As measured, unstrained HfSiO4 (amorphous) has a band gap of 6.0 eV. We ran r2SCAN+rVV10 on HfSiO4 (Cmmm) (+0.75% uniaxial strain along [001]) and found that its theoretical band gap is 2.4 eV.
When Ga5InN6 (R3) is calculated with HSE06 hybrid DFT, the theoretical band gap is 2.6 eV.
When VTa₂C₃ (C2/c, #15) (shear strain of +1.12% between the [100] and [010] directions) is calculated with rSCAN, the theoretical band gap is 0.0 eV.
When an atomically thin sheet of platinum(IV) selenide (PtSe₂) (fixed PtS₂ cell) is calculated with PW91, the theoretical band gap is 1.0 eV.
We ran HSE06@PBE on Ge₂SnMgO₄ (P4mm, #99) (at 3 GPa) and found that its theoretical band gap is 2.1 eV.
When G-phase Ni₁₆Ti₆Ge₇ is calculated with DFT (PBEsol), the theoretical band gap is 0.0 eV.
When unstrained KI (rocksalt, Fm-3m) is measured, the band gap is 6.0 eV. When potassium iodide (KI) (Fm3̄m, #225) (uniaxial [110] strain of -1.5%) is calculated with GW (G₀W₀@LDA), the theoretical band gap is 6.0 eV.
We ran PBE0@PBE on ZnMgTe₂ (R3m, #160) (at 0.5 GPa) and found that its theoretical band gap is 2.9 eV.
When dimercury oxide (Hg₂O) (Pn3̄m, #224) is calculated with HSE06+D3(BJ), the theoretical band gap is 0.0 eV.
When caesium cadmium triiodide (CsCdI₃) (Pm3̄m, #221) is calculated with HSE06 hybrid DFT, the theoretical band gap is 0.6 eV.
When gamma-trigermanium tetranitride (Fd3̄m, #227) is calculated with PBE0, the theoretical band gap is 3.9 eV.
When ZnLaSbO (P4/nmm, #129) is calculated with HSEsol, the theoretical band gap is 0.6 eV.
When ZrNF (F-43m) is calculated with HSE06 hybrid DFT, the theoretical band gap is 4.7 eV.
When BiSbS₃ (C2, #5) (+3% (001) biaxial strain) is calculated with r2SCAN+D4, the theoretical band gap is 1.5 eV.
Experiment gives YTaO4 (phase not stated) an optical gap of 5.0 eV (luminescence excitation spectrum). When yttrium orthotantalate (YTaO₄) (P4̄m2, #115) is calculated with r2SCAN meta-GGA, the theoretical band gap is 2.8 eV.
Measurements on MgSiP2 (chalcopyrite, I-42d) find a band gap of 2.03 eV. We ran DFT (PBEsol) on magnesium silicon diphosphide (MgSiP₂) (R3̄m, #166) and found that its theoretical band gap is 0.0 eV.
We ran GW (G₀W₀@LDA) on CdI2-type magnesium diiodide (P3̄m1, #164) and found that its theoretical band gap is 5.1 eV.
When Al₂TiCo (R3m, #160) (fixed CoCuAl₂ cell) is calculated with DFT (PBEsol), the theoretical band gap is 0.0 eV.
When Ga₇P₅As₂ (R3m, #160) (+1.5% (101̄0) biaxial strain) is calculated with HSE06 hybrid DFT, the theoretical band gap is 1.6 eV.
When CdPTe₃ (C2/m, #12) (uniaxial [100] strain of -2.25%) is calculated with HSE06@PBE, the theoretical band gap is 0.8 eV.
We ran DFT (PBE) on an atomically thin sheet of Mo₃Se₅S (in-plane εxx = εyy = -0.75%) and found that its theoretical band gap is 1.6 eV.
Experiment gives CrSi2 (P6222) at ambient pressure a band gap of 0.36 eV (single crystal, indirect, optical). We ran DFT (PBEsol) on C40 chromium disilicide (at 4.5 GPa) and found that its theoretical band gap is 0.3 eV.
In experiments on SnSSe (alloy, P-3m1), the band gap is 1.59 eV (nanostructure, diffuse reflectance). We ran r2SCANh on SnSSe (P3m1, #156) (+0.8% (0001) biaxial strain) and found that its theoretical band gap is 1.2 eV.
As measured, CuGaO2 (delafossite) at ambient pressure has an optical gap of 3.6 eV (direct absorption edge). When copper(I) gallium oxide (CuGaO₂) (I4mm, #107) (at 4 GPa) is calculated with r2SCAN+D3(BJ), the theoretical band gap is 0.0 eV.